## 6R-TaSe₂, biaxially strained by -0.5% in the (0001) plane
BEEF-vdW results
calculated band gap: 0.00 eV
experimental value: unstrained TaSe2 (P63/mmc): band gap = 0 eV (a metal, no gap)

## Hf₂Sn₃S₁₀ (space group C2/m, #12)
HSE06+D3(BJ) results
calculated band gap: 1.26 eV

## U₂RuGa₈ (space group P4/mmm, #123), under uniaxial strain of +1.6% in the [001] direction
DFT (PBEsol) results
remark: not the ground state
calculated band gap: 0.00 eV

## NbMoW₂Ru₄Co₈ (space group I4mm, #107), under 7.5 GPa pressure
DFT (PBEsol) results
calculated band gap: 0.00 eV

## Hf₄Pt₂In₅ (space group P2/m, #10), biaxially strained by -2.25% in the (001) plane
MS-B86bl results
calculated band gap: 0.00 eV

## Ag₃Sn (space group Fm3̄m, #225)
WC results
calculated band gap: 0.00 eV
experimental value: Ag3Sn (Pmmn): band gap = 0 eV (a metal, no gap)

## MgCdZn₄O₆ (space group P3, #143), (0001) biaxial strain, ε∥ = +3%, ε⊥ = 0
DFT (PBEsol) results
calculated band gap: 0.79 eV

## PbCd₃S₄ (space group Cm, #8)
HSE06 hybrid DFT results
remark: doubtful: two programs disagree under PBEsol
calculated band gap: 2.07 eV

## ordered Cs₀.₅K₀.₅CdAs (space group P3m1, #156)
HSE06 hybrid DFT results
calculated band gap: 0.27 eV

## C12H28NiP2Se4 (space group P21/c), at 6 GPa
optB88-vdW results
calculated band gap: 1.03 eV

## MnPbTeO6 (space group P312)
HSE06 hybrid DFT results
remark: not the ground state
calculated band gap: 2.14 eV

## D022 NbAl₃
HISS results
calculated band gap: 0.00 eV
experimental value: NbAl3 (tI8 (Al3Ti type), I4/mmm): band gap = 0 eV (a metal, no gap)

## C₇H₉NO₂Se (space group P1, #1)
HISS results
calculated band gap: 5.53 eV

## Hg₃Ga₂O₆ (space group R3̄c, #167), in the Sr₃Ga₂O₆ lattice
HSE06 hybrid DFT results
calculated band gap: 2.54 eV

## ZrPtS₄ (space group P1̄, #2)
GW (G₀W₀@r2SCAN) results
calculated band gap: 2.09 eV

## Ag₂NiPbO₄ (space group P2/m, #10)
HISS results
remark: not the ground state; doubtful
calculated band gap: 1.72 eV

## Fe₆In₂SnPb₃ (space group Imm2, #44)
PBEsol+DMFT results
remark: not the ground state
calculated band gap: 0.00 eV

## MgPbP₂ (space group I4̄2d, #122), under uniaxial strain of +0.8% in the [001] direction
r2SCANh results
calculated band gap: 1.24 eV

## SrAu₂P₂ (space group I4/mmm, #139), in the SrNi₂P₂ lattice
r2SCAN meta-GGA results
calculated band gap: 0.00 eV

## SeO₂ (space group P2₁2₁2₁, #19), +3.6% shear, axes [100] and [001]
B1WC results
calculated band gap: 4.67 eV

## SrO₂ (space group C2/c, #15)
DFT-LDA results
calculated band gap: 2.88 eV

## Mn2Al (space group P-62m)
DFT (PBEsol) results
calculated band gap: 0.00 eV

## double perovskite Cs₂NaYbCl₆, biaxially strained by +1.2% in the (001) plane
HSE06 hybrid DFT results
remark: 4f levels left out
calculated band gap: 6.71 eV
experimental value: Cs2NaYbCl6 (Fm-3m): optical gap = 4.12 eV (nanostructure, UV-vis absorption)

## Pd₈Ag (space group I4/mmm, #139)
r2SCAN meta-GGA results
calculated band gap: 0.00 eV

## CsAgC₂ (space group P4₂/mmc, #131)
HSE12s results
calculated band gap: 3.57 eV

## Bi₂AlS₄I (space group C2/m, #12), biaxially strained by -1% in the (001) plane
SCAN results
calculated band gap: 1.48 eV

## Co₂InAg₃Ru₄ (space group Amm2, #38), in the Co₂InAg₃Cu₄ lattice
HSE06 hybrid DFT results
calculated band gap: 0.00 eV

## Pb₃ZnSe₂Te₂ (space group Pmm2, #25)
HSE06 hybrid DFT results
calculated band gap: 0.90 eV

## Ca₄HgSn₂ (space group R3̄m, #166)
HSE12s results
calculated band gap: 0.00 eV

## AgInOS (space group P2₁/c, #14), in the AgGaOS lattice
HSE03 results
calculated band gap: 1.09 eV

## Ag₂ZnSnS₃Te (space group Cm, #8)
DFT (PBEsol) results
calculated band gap: 0.00 eV

## ordered Al₀.₈In₀.₂P₀.₄Sb₀.₆ (space group Imm2, #44), +1.5% axial strain along [001] at fixed cross-section
revPBE0 results
calculated band gap: 2.13 eV